Computed values

* Ge4WPbO8 (P2/m): DFT-PBEsol ΔH_f -1.30 eV/atom
* NbWV2Si4 (Pmm2, #25): rev-vdW-DF2 (remark: doubtful: it includes the strain energy of another functional's geometry) ΔH_f -0.23 eV/atom
* SrSnP (P-6m2): PET-OMat-S (machine-learned potential) ΔH_f -0.49 eV/atom
* Mg4TiSiO8 (P3m1): revPBE ΔH_f -2.76 eV/atom
* PbSc2B2O7 (R32): DFT-PBEsol (remark: doubtful: it includes the strain energy of another functional's geometry) ΔH_f -2.65 eV/atom
* W4Mo3N7 (P-6m2, #187), ordered P-6m2 structure with 14% unlike-atom pairs: DFT-PBE (remark: doubtful: it includes the strain energy of another functional's geometry) ΔH_f -0.20 eV/atom
* InGaSe2 (I222): DFT (LDA) ΔH_f -0.40 eV/atom
* ordered Mg0.375Zn0.625Te (Pm, #6): DFT-PBEsol ΔH_f -0.54 eV/atom
* La3Co8B2Si4 (Fmmm, #69): DFT-PBE ΔH_f -0.56 eV/atom
* VPtSe2Te2 (Pm, #6): DFT-PBE (remark: doubtful: it includes the strain energy of another functional's geometry) ΔH_f -0.35 eV/atom
* Cr6CdGe (Pm-3, #200): SCAN (remark: doubtful: it includes the strain energy of another functional's geometry) ΔH_f 0.22 eV/atom
* ordered Ga0.5Al1.5Se3 (R-3, #148): DFT-PBEsol ΔH_f -0.70 eV/atom
* SmZnSi (P4/nmm, #129): DFT-PBE ΔH_f -0.49 eV/atom
* fct iron platinum: PET-OMat-S (machine-learned potential) ΔH_f -0.24 eV/atom [experimental value: formation enthalpy = -45.9 kJ/mol (give or take 0.02)]
* ZrV4N5 (I4/mmm): PET-OMat-S (machine-learned potential) ΔH_f -1.13 eV/atom
* D019 MoRh3: DFT-PBEsol (remark: doubtful: it includes the strain energy of another functional's geometry) ΔH_f -0.26 eV/atom